Computed values

HSEsol run on HgTl3Br5 (I4/mcm, tetragonal) finished: calculated Eg = 2.66 eV
HSE06 run on SnHgCu2SeS3 (Cm, monoclinic) finished: calculated Eg = 0.64 eV
DD-r2SCANH with spin-orbit coupling run on Cd2SeS (P3m1, trigonal) finished: calculated Eg = 2.03 eV
HSE06 run on TaMg2N3 (Cmc2_1, orthorhombic) finished: calculated Eg = 4.15 eV
r2SCAN run on Zr16AlY15O56 (R-3m, rhombohedral) finished: calculated Eg = 3.22 eV
HSE06 run on Mo3ZrMgO12 (Pna2_1, orthorhombic) finished: calculated Eg = 5.05 eV
r2SCANh run on Zr2SiN (P63/mmc) finished: calculated Eg = 0.00 eV
HSE06 run on LuBi2O4Cl (P4/mmm) finished: calculated Eg = 2.48 eV
r2SCAN run on PbNiO3 (R3c) finished: calculated Eg = 0.00 eV
HSE06 run on M'-TaGdO4 finished: calculated Eg = 5.71 eV
HSE06 run on AgN2O6 (C2/c, monoclinic) finished: calculated Eg = 1.54 eV
HSE06 run on chalcopyrite CdSiAs2 finished: calculated Eg = 1.43 eV [measured: band gap 1.6 eV]